Simulation summary

Calculations on Y8MgSc18N27 [P-3m1, #164] with r²SCANh yield a volume of 12 Å³ per atom.
Calculations on LaSc7Al24N32 [Cmm2] with r²SCANh yield a volume of 12 Å³ per atom.
With r²SCAN+rVV10, we obtain for Tl2Cu2GeSe4 [Fmm2] a volume of 23 Å³ per atom.
With r²SCAN+U, we obtain for Tb3Fe5O12 [Ia-3d] a volume of 12 Å³ per atom. When it is measured, the volume is 12.02 Å³/atom (diffraction).
Calculations on LuFeC2 [Amm2, #38] with r2SCAN yield a volume of 12 Å³ per atom.
Calculations on MS2-LiB [P6_3/mmc, #194] with r2SCAN yield a volume of 11 Å³ per atom.
With B3LYP, we obtain for In7Ga24AsO48 [Cm] a volume of 12 Å³ per atom.
With r²SCANh, we obtain for Ti15TcS32 [Cm, #8] a volume of 20 Å³ per atom.
With r2SCAN, we obtain for BaThPd2P2 [P63/mmc] a volume of 22 Å³ per atom.
Calculations on Mn11Ge8 [Pnma] with r2SCAN yield a volume of 14 Å³ per atom.
With PBEsol, we obtain for Cr3AlC2 MAX phase [P6_3/mmc, #194] a volume of 10 Å³ per atom.
Calculations on Ba2Cu(AsO4)2 [C2/m, #12] with HSE06 yield a volume of 17 Å³ per atom.
Calculations on LiBC4N4 [P-43m] with PBEsol yield a volume of 17 Å³ per atom.
Calculations on YBiO4 [P2/c, #13] with r2SCAN yield a volume of 13 Å³ per atom.
With r2SCAN, we obtain for NaBiSe2 [R-3m, #166] a volume of 27 Å³ per atom.
With r²SCAN+rVV10, we obtain for La3CuSn2 [Pnma, #62] a volume of 30 Å³ per atom.
With r2SCAN, we obtain for Zr3GeC2 [P6_3/mmc, #194] a volume of 15 Å³ per atom.
Calculations on HfNi3P2 [C2/m, #12] with r2SCAN yield a volume of 12 Å³ per atom.
With HSE06, we obtain for alpha-ScO(OH) [Pnma, #62] a volume of 10 Å³ per atom.
Calculations on NaAg3Ga20S32 [I-42m, #121] with HSE06 yield a volume of 22 Å³ per atom.
With r2SCAN, we obtain for Y2PSe [I4_1/amd, #141] a volume of 23 Å³ per atom.
With r²SCAN+rVV10, we obtain for W2N [I4_1/amd, #141] a volume of 12 Å³ per atom.
Calculations on La4MgTi3O12 [P-1] with HSE06 yield a volume of 12 Å³ per atom.
Calculations on HoMgNi [Cmcm, #63] with r2SCAN yield a volume of 21 Å³ per atom.
Calculations on BiCdO2Cl [P21/m] with r²SCAN+rVV10 yield a volume of 19 Å³ per atom. Experimentally, it has a volume of 18.65 Å³/atom (293 K, diffraction).
With r2SCAN, we obtain for Au5Ga2 [Pnma, #62] a volume of 18 Å³ per atom.
Calculations on MnCo6Al5 [Cmmm] with r2SCAN yield a volume of 11 Å³ per atom.
Calculations on orthorhombic CuS [Cmcm] with r2SCAN yield a volume of 17 Å³ per atom. Measurements on it find a volume of 16.71 Å³/atom (8 K, diffraction).
With r2SCAN, we obtain for Gd7Sc8RuO16 [Pm, #6] a volume of 17 Å³ per atom.
With r2SCAN, we obtain for Th3Au4Si4 [Immm, #71] a volume of 21 Å³ per atom.
With r²SCAN+rVV10, we obtain for CdAlSbS [R3m] a volume of 27 Å³ per atom.
Calculations on SrAu2In2 [Pnma, #62] with r²SCAN+rVV10 yield a volume of 24 Å³ per atom. In experiments on it, the volume is 24.10 Å³/atom (273 K, diffraction).